Simulation summary

AlN, -3% biaxial strain in the (11-20) plane by GGA-PBE -> static ε_r 8; vs lab value: unstrained AlN (wurtzite, P63mc): static permittivity 9.14 (quoted from earlier experiment)
hexagonal LiO (#194), +0.5% uniaxial strain along [11-20] by GGA-PBEsol -> static ε_r 9
MgO by GGA-PBE -> static ε_r 11; vs lab value: static permittivity 9.8 (at 10 GHz)
cubic perovskite BaZrO3 by DFT-LDA (remark: doubtful) -> static ε_r 55; vs lab value: static permittivity 43 (ceramic, at 1 MHz)
tetragonal Sr2TiSnO6 (#87), on the lattice of Sr2ZrSnO6 by GGA-PBE -> static ε_r 84
cubic Al4PAs3 (#215), +1% uniaxial strain along [001] by GGA-PBEsol (remark: doubtful) -> static ε_r 11
hexagonal MgS (#186), +2% biaxial strain in the (0001) plane by r²SCAN -> static ε_r 6; vs lab value: unstrained MgS (rock salt, Fm-3m): static permittivity 11
cubic Na3PS4 by GGA-PBEsol -> static ε_r 11